crystal & space group & case & experiment & theory & remark & result \\
\hline
thortveitite-type Y2Si2O7 & - & - & volume 12.91 Å³/atom (100 K, diffraction) & DFT (PBEsol) & - & cell volume per atom 13.0 Å³ per atom \\
MoWS4 & P-6m2 & V_S^× (next to 3 Mo), under +1.6% of biaxial strain in the (0001) plane, 24-atom cell & - & rev-vdW-DF2 & - & average outward breathing displacement of the defect's nearest neighbours -0.020 Å; maximum displacement of a host atom from its unrelaxed position 0.043 Å \\
Ga4AlN5 & Imm2 & - & Al0.2Ga0.8N (alloy, P63mc): band gap 3.81 eV (film, photoluminescence peak) & HSE06@PBE & - & calculated band gap Eg 3.18 eV \\
NaHFCl (11-20) surface & R3m & 8.1 Å film & - & PW91 & - & ionization potential (IP) 7.11 eV \\
fcc Fe (001) surface & Fm-3m & 7.0 Å film & Fe (γ, Fm-3m): mean surface energy 2.1 J/m² (polycrystal) & DFT (PBEsol) & not the ground state; doubtful: it includes the strain energy of another functional's geometry & γ_surf 3.07 J m⁻² \\
Al4PSbAs2 & Pm & - & - & RPBE & - & electron band mass 0.19 m_0 \\
CdTeMoO6 & P-421m & sheet, 2 layers & - & rev-vdW-DF2 & - & ionization potential (IP) 8.20 eV \\
Ti3AlC2 & P63/mmc & V substituting for Ti (3-fold site), 1 in 24 & - & DFT (PBEsol) & - & density of electronic states g(E) within roughly 0.4 eV on either side of the Fermi level 0.321 states/eV per atom \\
Ni & Fm-3m & Mn_Ni, 1 in 27 & - & DFT (PBE) & - & unit-cell edge length a 3.526 Å; average distance from the dopant site to its 12 nearest neighbors 2.495 Å; relative change in volume per atom 0.621 % \\
TaMo (100) surface & Cmmm & 9.7 Å film & - & EAM (force field) & - & γ_surf 2.49 J m⁻² \\
Rb2SbCl6 & Fm-3m & (111) surface, 17.5 Å film & - & r2SCAN+rVV10 & - & E_vac − EF 5.23 eV \\
Pb5SSe4 (010) surface & Immm & 9.3 Å film & - & DFT (PBE) & - & calculated band gap Eg 0.82 eV \\